First-principles data

trigonal MoSiC2 (P3m1)
functional: PBEsol
DOS near EF (about ±0.2 eV): 0.425 states/eV per atom

orthorhombic NiZrSi2 (Pmn21), ε_biax = +0.8% in the (001) plane
functional: r2SCAN
DOS near EF (about ±0.2 eV): 0.259 states/eV per atom

CSi7 (Amm2)
functional: PBE
DOS near EF (about ±0.2 eV): 0.092 states/eV per atom

orthorhombic Ni2Pt3Ge2Si3 (Cmmm), pressure: 16 GPa
functional: PBE+D3(BJ)
DOS near EF (about ±0.2 eV): 0.425 states/eV per atom

orthorhombic AgPt3 (Cmmm)
functional: PBEsol
DOS near EF (about ±0.2 eV): 0.881 states/eV per atom

B2 CuSc
functional: PBEsol
DOS near EF (about ±0.2 eV): 0.675 states/eV per atom
isotropic shear modulus μ (Hill approximation): 42.29 GPa
Young's modulus E in the Hill approximation: 110.8 GPa
single-crystal elastic constant C11: 138.3 GPa
single-crystal elastic constant C12: 76.85 GPa
single-crystal elastic constant C44: 52.37 GPa

Tl2OsBr6 (Fm-3m)
functional: PBEsol
DOS near EF (about ±0.2 eV): 0.495 states/eV per atom
spin polarization P close to the Fermi level: -90.88 %
maximum spin magnetic moment on a single atom: 1.107 Bohr magnetons

cubic Co (Fm-3m)
functional: PBE
DOS near EF (about ±0.2 eV): 1.191 states/eV per atom
Fermi velocity averaged over the Fermi surface: 3.681 10⁵ m/s
spin polarization P close to the Fermi level: -74.42 %
isotropic shear modulus μ (Hill approximation): 98.87 GPa
Young's modulus E in the Hill approximation: 255.5 GPa
single-crystal elastic constant C11: 283.1 GPa
measured: Young's modulus = 199.7 GPa (β (fcc), 298 K), C11 = 225 GPa (298 K); Co (P63/mmc): shear modulus = 77.5 GPa (0 K)

fcc Ir (Fm-3m)
functional: rev-vdW-DF2
DOS near EF (about ±0.2 eV): 0.914 states/eV per atom
Fermi velocity averaged over the Fermi surface: 7.878 10⁵ m/s
isotropic shear modulus μ (Hill approximation): 236.2 GPa
Young's modulus E in the Hill approximation: 583.3 GPa
single-crystal elastic constant C11: 617.4 GPa
single-crystal elastic constant C12: 241.0 GPa
measured: shear modulus = 210 GPa (fcc), Young's modulus = 527 GPa (dynamic), C11 = 580 GPa (fcc, 298 K), C12 = 242 GPa (single crystal, 300 K)

orthorhombic Cu3Ni (Pmmm)
functional: PBE
remark: doubtful
DOS near EF (about ±0.2 eV): 0.543 states/eV per atom

tetragonal Tl3AgNa4 (P-4m2)
functional: PBE+D3(BJ)
remark: doubtful
DOS near EF (about ±0.2 eV): 0.403 states/eV per atom

cubic NiPtSi (F-43m), pressure: 10 GPa
functional: PBEsol
DOS near EF (about ±0.2 eV): 0.561 states/eV per atom
Fermi velocity averaged over the Fermi surface: 7.089 10⁵ m/s